Computed values

CoNbSi2Ti (space group I-4m2), at 7.5 GPa / DFT (PBEsol) (remark: without LO-TO splitting) / highest Γ-point phonon frequency 591 cm-1
GeSi6Sn (space group Pmm2), at 4 GPa / DFT (r2SCAN) (remark: without LO-TO splitting) / highest Γ-point phonon frequency 509 cm-1
S2SnZn (space group C2/m) / PET-OMat-S (machine-learned potential) (remark: without LO-TO splitting) / highest Γ-point phonon frequency 246 cm-1
ZrW2S5Se (space group Cm) / rVV10 (remark: without LO-TO splitting) / highest Γ-point phonon frequency 405 cm-1
SrZnO2 (strontium zinc oxide) (space group Pnma), at 12 GPa / PET-MAD-S 1.6+D3(BJ) (machine-learned potential) (remark: without LO-TO splitting) / highest Γ-point phonon frequency 639 cm-1
CaGeI4 (space group C2/m) / r2SCAN+rVV10 (remark: without LO-TO splitting) / highest Γ-point phonon frequency 210 cm-1
AsNaTe2 (space group R3m) / DFT (PBEsol) (remark: without LO-TO splitting) / highest Γ-point phonon frequency 196 cm-1
GeO4Rh (space group Cmmm) / DFT (PBEsol) (remark: without LO-TO splitting) / highest Γ-point phonon frequency 794 cm-1
AlCdSbSe (space group R3m), on the lattice of CdAlSbS / DFT (r2SCAN) (remark: without LO-TO splitting) / highest Γ-point phonon frequency 363 cm-1
Nb2CN (space group P3m1) / DFT (PBEsol) (remark: without LO-TO splitting) / highest Γ-point phonon frequency 658 cm-1
RbCdClBr2 (space group P21/m), -0.75% biaxial strain in the (001) plane / DFT (PBEsol) (remark: without LO-TO splitting) / highest Γ-point phonon frequency 251 cm-1
Ge4S4SeSn2Te (space group Cm), -1% biaxial strain in the (001) plane / DFT (r2SCAN) (remark: doubtful: it relaxed to a cell whose proportions differ from the given one's by over 8%; without LO-TO splitting) / highest Γ-point phonon frequency 266 cm-1
ZnSe (zinc selenide) / MACE-MPA-0+D3(BJ) (machine-learned potential) (remark: without LO-TO splitting) / highest Γ-point phonon frequency 205 cm-1; vs measured: highest zone-centre phonon 205 cm⁻¹ (zinc blende, powder, 300 K, Raman scattering)
CaFe2S4 (space group I4/m) / SevenNet-l3i5 (machine-learned potential) (remark: without LO-TO splitting) / highest Γ-point phonon frequency 483 cm-1
Au2Ba2Sn (space group Immm), +1.5% biaxial strain in the (100) plane / MACE-MPA-0 (machine-learned potential) (remark: without LO-TO splitting) / highest Γ-point phonon frequency 83 cm-1
Al2SrY (space group Fm-3m) / hybrid DFT (HSE06) (remark: without LO-TO splitting) / highest Γ-point phonon frequency 210 cm-1